Crystal	Space group	System	Theory	Remark	Result	measured
SrBeBiH	P-3m1	-	G₀W₀@r2SCAN (with r2SCAN's spin-orbit coupling added)	-	calculated min. direct gap (G0W0, incl. SOC) 1.95 eV; calculated ΔEg (direct minus fundamental, SOC-corrected G0W0) 1.00 eV	-
Ni2Mn2Th5N9	Immm	-	r2SCAN+rVV10	-	atomic volume 13.3 A^3/atom	-
Cs2Cd2O3	P2_1/c	-	SCAN	-	calculated smallest direct gap 1.20 eV	-
sodium tetrathiostannate (Na4SnS4)	P-42_1c	-	the study of doping limits (r2SCAN+rVV10, against HSE06's band edges)	-	lowest Fermi level attainable by p-type doping, referenced to the VBM 0.17 eV; n-type doping limit (E_CBM − EF) 0.18 eV	-
Ca2Sn3GeP4	R-3m	-	DFT-r2SCAN	-	atomic volume 24.2 A^3/atom	-
diiron nitride (Fe2N)	P-1	-	DFT-r2SCAN	-	calculated band gap 0.00 eV	-
SrRuO3	C2/m	-	DFT-r2SCAN	-	atomic volume 12.9 A^3/atom	SrRuO3 (Pnma): volume = 12.08 Å³/atom (diffraction)
Co2NbIn	Fm-3m	-	DFT-r2SCAN	-	total magnetic moment per atom 0.50 μB/atom	-
HoPd2Ge (210)	Pnma	-	DFT-r2SCAN	-	surface formation energy 1.40 J m⁻²	-
Ba3Ca4Ge13	P21/m	-	DFT-r2SCAN	-	formation energy from the elements -0.56 eV atom⁻¹	-
La2SiC	I-42d	(211) surface	DFT-r2SCAN	-	surface formation energy 0.93 J m⁻²	-
Cs6ICl5	P4/mmm	-	evGW0	-	calculated band gap 6.64 eV	-
CaFe2AsN	Cmcm	-	DFT-r2SCAN	-	bulk modulus B0 106 GPa	-
orthorhombic bismuth metasilicate	Cmc2_1	-	DFT-r2SCAN	-	atomic volume 14.0 A^3/atom	-
Ba8Zr3Ta4O24	I4/mmm	-	DFT-HSE06	-	calculated band gap 3.72 eV	-
Ni8In4TaTe8	P63/mmc	(10-10) surface, no spin	r2SCAN+rVV10	-	surface formation energy 0.82 J m⁻²	-
MnFe4Si3	Cmcm	-	DFT-r2SCAN	-	total magnetic moment per atom 0.00 μB/atom	MnFe4Si3 (alloy, P63/mcm): saturation moment per atom = 0.9523 μB (20 K, vibrating-sample magnetometry)
Sr2MoH6	R-3m	-	DFT-HSE06	-	atomic volume 13.2 A^3/atom	-
Tl3Si26	P-3m1	-	r2SCAN+rVV10	-	surface energy weighted by Wulff facet area fractions 0.72 J m⁻²; percentage area of the main crystallographic form in the equilibrium habit 67 %; flatness of the equilibrium crystal habit 3.75; formation energy of a 5 nm nanoparticle 0.217 eV atom⁻¹	-
Sc2AlN	P63/mmc	-	DFT-r2SCAN	-	total magnetic moment per atom 0.17 μB/atom	-
ordered Mg0.5Cd0.5As2 (135)	F222	-	DFT-r2SCAN	may be polar	surface formation energy 0.60 J m⁻²	-
MoSi2O7	P4/mnc	-	r2SCAN+U	-	atomic volume 16.4 A^3/atom	-
Ga33O47	Pm	-	DFT-r2SCAN	-	signed distance to the hull of all other phases (positive above) 30 meV per atom	-
In31MoSe40S8	P1	-	r2SCAN+rVV10	the magnetic order is undecided	maximum local magnetic moment 1.97 Bohr magnetons; magnetic polarization J 0.02 T; energy by which FM order is favored over the best competing order 0.0 meV per magnetic atom	-